Calculated properties

Task: estimate the PBEsol result for Pb2ScNbO6 (Amm2) (+1.5% uniaxial strain along [100]).
Answer: theoretical band gap 2.69 eV
In experiments on unstrained Pb2ScNbO6 (alloy, Pm-3m), the band gap is 3.2 eV (optical absorption edge).

Task: estimate the r2SCAN0 result for ordered Mg$_{0.75}$Zn$_{0.25}$S (Pm-3m, no. 221) (ε$_{biax}$ = -2.25% in the (001) plane) (remark: doubtful: the step to a band edge, which was taken from another method's bands, may not hold here).
Answer: theoretical band gap 2.16 eV

Q: What does PBEsol give for SbBP2 (P3m1)?
A: The theoretical band gap is 0.00 eV.

Task: estimate the AM05 result for ordered HgS$_{0.6}$Se$_{0.4}$ (Cm, no. 8).
Answer: theoretical band gap 0.00 eV

Task: estimate the HSE06 result for RbCdClI2 (P4/mmm) (at 4 GPa).
Answer: theoretical band gap 1.29 eV

Task: estimate the PBEsol result for W3TaGe2Si6 (C2/m).
Answer: theoretical band gap 0.00 eV

Q: What does WC give for NbTaRuCo$_{5}$ (Pmm2, no. 25) (pressurized to 7.5 GPa)?
A: The theoretical band gap is 0.00 eV.

Task: estimate the B3LYP result for Al2NP (P3m1) (on the lattice of Ga2NP).
Answer: theoretical band gap 0.86 eV

Task: estimate the LDA result for ordered BaZr$_{0.5}$Ti$_{0.5}$O$_{3}$ (P4/mmm, no. 123).
Answer: theoretical band gap 1.81 eV
Experiment gives BaZr0.5Ti0.5O3 (alloy, Pm-3m) a band gap of 3.3 eV (diffuse reflectance).

Task: estimate the GW (G0W0@LDA) result for cubic BaZrO$_{3}$ (Pm-3m, no. 221).
Answer: theoretical band gap 4.84 eV
Experiment gives it a band gap of 5.3 eV (cubic perovskite).

Task: estimate the PBE0 result for AlBN2 (P-6m2).
Answer: theoretical band gap 4.23 eV

Q: What does revPBE give for LaPbAlTiO$_{6}$ (F-43m, no. 216) ([001] axis strained uniaxially by +1%)?
A: The theoretical band gap is 2.53 eV.

Task: estimate the MS2 result for HfCoSi (F-43m, no. 216).
Answer: theoretical band gap 0.00 eV

Task: estimate the HSE03 result for ordered Zr$_{0.25}$Hf$_{0.75}$O$_{2}$ (P2/m, no. 10).
Answer: theoretical band gap 5.10 eV

Task: estimate the HSE06@PBE result for ordered RbCaAs$_{0.5}$Sb$_{0.5}$ (P4mm, no. 99) (ε$_{biax}$ = +1.5% in the (001) plane).
Answer: theoretical band gap 2.07 eV

Q: What does PBEsol give for MgTiO$_{3}$ (R-3, no. 148) (lattice fixed to that of MgSnO$_{3}$)?
A: The theoretical band gap is 3.39 eV.
In experiments on unstrained MgTiO3 (R-3), the band gap is 3.7 eV (298 K).

Task: estimate the GW (G0W0@PBE) result for ordered Hf$_{0.5}$Zr$_{0.5}$S$_{2}$ (P-4m2, no. 115).
Answer: theoretical band gap 1.30 eV

Task: estimate the PBE+D3(BJ) result for SnTiSe4 (P-3m1).
Answer: theoretical band gap 0.00 eV

Q: What does HSE06 give for Y$_{4}$Sb$_{2}$Se$_{3}$ (P-43m, no. 215)?
A: The theoretical band gap is 0.54 eV.

Q: What does PBEsol give for W3GeSi5 (Fmm2)?
A: The theoretical band gap is 0.00 eV.

Task: estimate the PBEsol result for rock-salt SnTe (Fm-3m, no. 225) (lattice fixed to that of PbTe) (remark: doubtful: the gap is so narrow that the bands may be crossed or inverted).
Answer: theoretical band gap 0.04 eV
Experiment gives unstrained SnTe (Fm-3m) a band gap of 0.3 eV (0 K).

Q: What does r2SCAN+D3(BJ) give for CuCdInO3 (P3m1)?
A: The theoretical band gap is 0.00 eV.

Task: estimate the HSE06@PBE result for MoSeTe (R3m) (-1.2% biaxial strain in the (0001) plane).
Answer: theoretical band gap 0.99 eV

Task: estimate the r2SCAN+D3(BJ) result for SbAs (R3m, no. 160) (shear strain of +4.5% between the [11-20] and [0001] directions).
Answer: theoretical band gap 0.00 eV
Measurements on unstrained SbAs (R3m) find a band gap of 0 eV (metallic, no gap).